Calculated properties

Calculations on hexagonal chromium(I) hydride in P63/mmc, hexagonal with MS2 yield an E_f of 0.11 eV/atom. In experiments on it, the formation enthalpy is -6 kJ/mol (298 to 423 K). Calculations on NiAs-type PtSn in P63/mmc, hexagonal with vdW-DF2 yield an E_f of -0.47 eV/atom. In the lab, it shows a formation enthalpy of -117.2 kJ/mol, or -0.6071 eV/atom (298 K, direct calorimetry). Calculations on YNiSb in F-43m with rev-vdW-DF2 yield an E_f of -0.93 eV/atom. Calculations on GdScO3 in Pnma with HSE06+D3 yield an E_f of -3.76 eV/atom. With HSEsol, we obtain for Ba3 Cl1 O10 P3 in Pca21, orthorhombic an E_f of -2.91 eV/atom. With vdW-DF2, we obtain for tetrahydroxydiborane in P21/c, monoclinic an E_f of -1.44 eV/atom. When H4B2O4 (phase not stated) is measured, the formation enthalpy is -335.6 kcal/mol (single crystal, 298 K, reaction calorimetry). Calculations on hardystonite (Ca2ZnSi2O7) with B3LYP yield an E_f of -3.00 eV/atom. Calculations on vacancy-ordered double perovskite Rb2TeBr6 in Fm-3m with vdW-DF3-opt2 yield an E_f of -1.07 eV/atom.